formula & symmetry & case & theory & remark & result & lab value \\
\hline
Sn$_{2}$Ga & Fm$\bar{3}$m, #225 & - & MACE-MPA-0 (machine-learned potential) & - & mean atomic volume 28 A^3/atom & - \\
InLiSi$_{2}$O$_{6}$ & Pmm2, #25 & - & PBE & doubtful & harmonic mean of the directional hole effective masses 1.495 mₑ & - \\
ScYSb$_{4}$ & Amm2, #38 & - & PBE & - & mean atomic volume 26 A^3/atom & - \\
zeta′-SnAu$_{5}$ & - & uniaxial strain ∥ [1$\bar{1}$00]: -4.5% & LDA & - & density of states N(E) averaged over approximately E$_{F}$ ± 0.2 eV 0.237 states/eV per atom; strain energy E$_{s}$ 14.64 meV per atom; uniaxial stress (tension positive) -7.019 GPa & - \\
cubic TiSrO$_{3}$ & Pm$\bar{3}$m, #221 & uniaxial strain ∥ [110]: +1% & PET-OMat-S+D3(BJ) (machine-learned potential) & - & mean atomic volume 12 A^3/atom & unstrained TiSrO3 (Pm-3m): volume 11.91 Å³/atom (diffraction) \\
Fe$_{3}$VN & P4/mmm, #123 & -1% equibiaxial strain in (110) & LDA & - & magnetic moment 0.5 μB/atom & - \\
GaIn$_{3}$Se$_{4}$ & P3m1, #156 & +1% equibiaxial strain in (11$\bar{2}$0) & PBE+D3(BJ) & - & strain energy E$_{s}$ 0.880 meV per atom; average of the two in-plane principal stresses (tension taken as positive) 0.535 GPa & - \\
Nb$_{3}$Co$_{2}$KO$_{10}$ & P4/mmm, #123 & - & PBE+U & - & mean atomic volume 15 A^3/atom & - \\